MgSrO2(001) slab (Pnma, orthorhombic), film thickness 5.4 Å by PBE+D3(BJ) → electron affinity 2.80 eV
alpha-Al2O3 (R-3c), (0001) surface, 8.7 Å film by GGA-PBE → electron affinity 1.84 eV [measured: Al2O3 (amorphous): electron affinity 3 eV]
2H-WTe2 (P63/mmc), sheet, 3 layers by optB86b-vdW → electron affinity 3.86 eV
hexagonal gallium monophosphide(11-20) slab, film thickness 3.8 Å by rSCAN → electron affinity 3.86 eV [measured: GaP (F-43m): electron affinity 4 eV (300 K)]
In2GaAlP4 (Cm), (010) surface, 6.0 Å film by GGA-PBEsol → electron affinity 4.90 eV
rock-salt PbTe (Fm-3m), (110) surface, 18.2 Å film by GGA-PBEsol → electron affinity 4.10 eV [measured: PbTe (Fm-3m): electron affinity 4.6 eV]
ordered Al0.875Ga0.125Te0.25Se0.25S0.5, 2D slab by RPBE → electron affinity 3.50 eV
Cu2InAlO4 (P-3m1), (10-10) surface, 8.1 Å film by GGA-PBE → electron affinity 4.51 eV
antifluorite dirubidium selenide(111) slab, film thickness 18.4 Å by r²SCAN+rVV10 → electron affinity 1.06 eV
Ga6P3Sb2As(100) slab (C2, monoclinic), film thickness 18.4 Å by GGA-PBEsol → electron affinity 4.06 eV
KSF (K2SiF6), (110)-oriented film, ≈12-Å-thick layer by DFT-LDA → electron affinity 1.98 eV
bismuth sulphide (Bi2S3), Sb substituting for S (SbS) (3-fold site) in a sheet, 1 in every 18 substituted by DFT-LDA (remark: doubtful) → electron affinity 5.25 eV
AlBN2(11-20) slab (P3m1, trigonal), film thickness 5.7 Å by GGA-PBE → electron affinity 2.86 eV
Y2CH2 (P-3m1), (11-20) surface, 3.6 Å film by r²SCAN → electron affinity 1.50 eV
cadmium tin diphosphide (CdSnP2) (P3m1, trigonal), (11-20) face, film thickness 6.2 Å by GGA-PBEsol → electron affinity 5.15 eV [measured: CdSnP2 (chalcopyrite, I-42d): electron affinity 4.41 eV]
NbNO(110) slab (I4_1md, tetragonal), film thickness 5.6 Å by HSE06@PBE → electron affinity 3.84 eV
molybdomenite (lead(II) selenite), (001) face, film thickness 19.2 Å by DFT-LDA → electron affinity 3.11 eV
Al2CTe (R3m), (11-20) surface, 7.3 Å film by GGA-PBE → electron affinity 3.86 eV
LiAgS(100) slab (Cmcm, orthorhombic), film thickness 9.0 Å by DFT-LDA → electron affinity 3.37 eV
BiLiSeTe(100) slab (Pmn2_1, orthorhombic), film thickness 4.5 Å by HSE06@PBE → electron affinity 3.40 eV
AgO4I (I-42m), (110) surface, 14.7 Å film by HSE06@PBE → electron affinity 6.01 eV
boron nitride (BN) (Fmm2, orthorhombic), 2D slab, thickness of 3 layers by rev-vdW-DF2 → electron affinity 2.08 eV [measured: BN (cubic, F-43m): electron affinity -0.3 eV]
Cd2MgC3N6(010) slab (C2/m, monoclinic), film thickness 10.3 Å by GGA-PBEsol → electron affinity 2.71 eV
rock-salt RbCl (Fm-3m), (001) surface, 6.5 Å film by PBE+D3(BJ) → electron affinity 1.23 eV [measured: RbCl (Fm-3m): electron affinity 0.5 eV (film, photoelectric yield with synchrotron radiation)]
TaTi2LaO8(100) slab (I-4m2, tetragonal), film thickness 10.6 Å by PW91 → electron affinity 4.10 eV
SiO2 (Pna21), (010) surface, 10.7 Å film by GGA-PBE → electron affinity 4.42 eV [measured: SiO2 (phase not stated): electron affinity 0.9 eV]
matlockite-type BaFI(100) slab (P4/nmm, tetragonal), film thickness 9.2 Å by HSE06@PBE → electron affinity 1.26 eV
ZrSiC2 (P3m1), (11-20) surface, 6.6 Å film by GGA-PBEsol → electron affinity 3.70 eV
chalcopyrite silver gallium disulfide(110) slab, film thickness 7.9 Å by AM05 → electron affinity 3.79 eV
ordered Hf0.75Zr0.25SSe (P3m1, trigonal), 2D slab, thickness of 2 layers by PBE+D3(BJ) → electron affinity 5.10 eV
Lu2O3, (0001) film, about 12 Å thick by LAK → electron affinity 2.55 eV
zinc metasilicate (ZnSiO3) (C2/m, monoclinic), (001) face, film thickness 5.5 Å by GGA-PBEsol → electron affinity 4.61 eV